We ran MS-PBEl on BaPt$_{4}$Mg [F$\bar{4}$3m] and found that its cell volume per atom is 19.0 Å^3/atom.
When AlB$_{4}$P$_{3}$As$_{2}$ [R3m] (at 6 GPa) is calculated with MACE-MPA-0 (machine-learned potential), the cell volume per atom is 13.4 Å^3/atom.
When CsBrF$_{2}$ [R$\bar{3}$m] (-0.75% (0001) biaxial strain) is calculated with MS0, the cell volume per atom is 24.2 Å^3/atom.
We ran LAK on LaZrB$_{4}$ [P6/mmm] and found that its cell volume per atom is 12.2 Å^3/atom.
When Al3NAs2 [I-4m2] (+3% biaxial strain in the (001) plane) is calculated with LDA, the cell volume per atom is 17.6 Å^3/atom.
When InTe [Fm$\bar{3}$m] is calculated with PBEsol+SOC, the cell volume per atom is 29.3 Å^3/atom. In experiments on InTe (Fm-3m), the volume is 29.22 Å³/atom (diffraction).
We ran PBEsol+D3 on CN [Pnnm] and found that its cell volume per atom is 6.1 Å^3/atom.
When RbAgPo [P4/nmm] is calculated with SOGGA, the cell volume per atom is 33.3 Å^3/atom.
We ran PBEsol on Mg2AsCl [P4/mmm] and found that its cell volume per atom is 20.0 Å^3/atom.
We ran PBEsol on HfS$_{2}$ [Pca2$_{1}$] and found that its cell volume per atom is 19.1 Å^3/atom.
We ran SevenNet-0+D3(BJ) (machine-learned potential) on AgZnInSe3 [Cm] and found that its cell volume per atom is 26.0 Å^3/atom.
We ran SevenNet-l3i5+D3(BJ) (machine-learned potential) on InS [Fmm2] and found that its cell volume per atom is 27.0 Å^3/atom. When InS (Pnnm) is measured, the volume is 23.29 Å³/atom (diffraction).
When hexagonal GeO$_{2}$ is calculated with LDA+U, the cell volume per atom is 12.7 Å^3/atom. When GeO2 (P3221) is measured, the volume is 13.54 Å³/atom (298 K, diffraction).
When Y$_{2}$CN$_{2}$O$_{2}$ [P$\bar{3}$m1] is calculated with r2SCAN, the cell volume per atom is 13.9 Å^3/atom.
When InAsS [P2$_{1}$/m] (under uniaxial strain of +2.4% in the [100] direction) is calculated with BEEF-vdW, the cell volume per atom is 24.9 Å^3/atom.
We ran HSE06 on elpasolite Cs$_{2}$NaScBr$_{6}$ and found that its cell volume per atom is 35.0 Å^3/atom.
We ran LDA on SiSSe [Ima2] (remark: doubtful: it relaxed to a cell whose proportions differ from the given one's by over 8%) and found that its cell volume per atom is 24.7 Å^3/atom.
We ran r²SCAN+SOC on SnHg$_{3}$ZnTe$_{5}$ [R3m] and found that its cell volume per atom is 35.7 Å^3/atom.
When MgCa$_{2}$S$_{3}$ [Immm] is calculated with LDA, the cell volume per atom is 20.5 Å^3/atom.
We ran r2SCAN on BaCa$_{4}$Cd [P4/mmm] (+3% (001) biaxial strain) and found that its cell volume per atom is 42.1 Å^3/atom.
We ran HSE06+D3 on HgB2C8N8 [P-3m1] (-3% biaxial strain in the (0001) plane) and found that its cell volume per atom is 16.1 Å^3/atom.
When RbLi2AsBr6 [R-3] is calculated with r2SCAN, the cell volume per atom is 32.6 Å^3/atom.
When MoTa$_{2}$W$_{3}$ [P4/mmm] is calculated with EAM (force field), the cell volume per atom is 16.5 Å^3/atom.
We ran PBEsol on LaPt$_{3}$B [P4mm] and found that its cell volume per atom is 16.4 Å^3/atom.
We ran PET-MAD-S 1.6 (machine-learned potential) on IrPdCuGa [F-43m] (-1% biaxial strain in the (001) plane) and found that its cell volume per atom is 13.3 Å^3/atom.
We ran WC on Zr2Mo3Cr [R-3m] and found that its cell volume per atom is 17.2 Å^3/atom.
We ran PBEsol on BaSrNF [R3m] and found that its cell volume per atom is 20.2 Å^3/atom.
We ran r2SCAN on Fe$_{3}$GaSb$_{2}$ [P6/mmm] and found that its cell volume per atom is 17.7 Å^3/atom.
We ran AM05 on K$_{2}$CdSnS$_{4}$ [C2] (under uniaxial strain of +0.8% in the [010] direction) and found that its cell volume per atom is 29.3 Å^3/atom.
We ran LDA on AgInS$_{2}$ [P3m1] and found that its cell volume per atom is 20.3 Å^3/atom. As measured, AgInS2 (R-3m) has a volume of 19.76 Å³/atom (diffraction).
When Na3Ag2AuCl6 [C2/m] is calculated with BEEF-vdW, the cell volume per atom is 29.6 Å^3/atom.
When CdZn$_{2}$S$_{2}$Se [C222] (+1% (001) biaxial strain) is calculated with Stillinger-Weber (force field) (remark: doubtful: it relaxed to a cell whose proportions differ from the given one's by over 8%), the cell volume per atom is 21.5 Å^3/atom.